DFT results

## Hg2WO4 (C2/c)
r²SCAN+rVV10 results
calculated Eg^dir: 2.072 eV

## Pb4S3Se (P2/c, monoclinic)
DFT (PBE) results
mass per unit volume: 7.518 g/cm³
average nearest-neighbor distance: 2.991 angstrom
lattice constant a: 7.412 angstrom
lattice parameter b: 8.562 angstrom
cell length c: 7.413 angstrom
lattice parameter β (conventional cell): 109.5 degrees

## La2ZnPbO6 (P4/mmm, tetragonal)
PBE+D3(BJ) results
remark: doubtful: it includes the strain energy of another functional's geometry
E_f: -1.99 eV atom⁻¹

## rock salt calcium selenide, under 0.5 GPa pressure
r²SCAN+D4 results
CBM effective mass: 0.39 m₀

## Ge2SSe, sheet, +4% uniaxial strain along a shortest lattice vector, other dimensions held
LAK results
remark: doubtful
ionization potential: 4.70 eV

## GaAl3N4 (Pm, monoclinic)
DFT (PBEsol) results
mean atomic volume: 10.7 Å^3/atom

## HfZrMo2Si2 (Pmc21), +0.8% biaxial strain in the (001) plane
MS2 results
density of states within about 0.4 eV of the Fermi energy: 0.442 states/eV per atom

## Sb2Se2Te (R-3m), +1% biaxial strain in the (0001) plane
DFT (PBE) results
remark: doubtful: the gap is so narrow that the bands may be crossed or inverted
calculated energy gap: 0.11 eV

## ditantalum nitride (Ta2N) (I4_1/amd, tetragonal)
DFT (PBEsol) results
density of states within about 0.2 eV of the Fermi energy: 0.392 states/eV per atom

## Ag2NiPtO4 (Pc)
PBE+U results
maximum local spin moment: 1.750 μB

## thallium hexachlorostannate (Tl2SnCl6) (Fm-3m, cubic)
PET-MAD-S 1.6 (machine-learned potential) results
mean atomic volume: 28.0 Å^3/atom
measured: volume 27.53 Å³/atom (diffraction)

## ZrPtSe4 (P2/m), on the lattice of TiPtSe4
PBE+D3(BJ) results
average nearest-neighbor distance: 2.571 angstrom
average Zr-site bond length (6 nearest neighbors): 2.657 angstrom

## ZrTa2C3 (Immm, orthorhombic)
DFT (PBE) results
density of states within about 0.4 eV of the Fermi energy: 0.291 states/eV per atom

## SnBi2Te4 (I-4m2, tetragonal)
PET-MAD-S 1.6 (machine-learned potential) results
mean atomic volume: 35.3 Å^3/atom

## rock salt cadmium selenide
r²SCAN+rVV10 results
isotropic shear modulus μ (Hill approximation): 34.16 GPa
VRH-averaged elastic modulus E: 88.86 GPa
single-crystal elastic constant C11: 129.4 GPa
single-crystal elastic constant C12: 46.75 GPa
single-crystal elastic constant C44: 30.06 GPa
ν (Hill average): 0.301
measured: CdSe (P63mc): shear modulus 15.29 GPa (polycrystal, 295 K, from pulse-echo speeds of sound), Young's modulus 42 GPa, Poisson's ratio 0.37

## Cd2YNbO6 (Cc, monoclinic)
MACE-MPA-0 (machine-learned potential) results
isotropic shear modulus μ (Hill approximation): 11.80 GPa
VRH-averaged elastic modulus E: 33.34 GPa
ν (Hill average): 0.413
polycrystalline longitudinal sound velocity: 3.832 km s⁻¹
polycrystalline shear wave velocity: 1.474 km s⁻¹
elastic Debye temperature θD: 200.1 K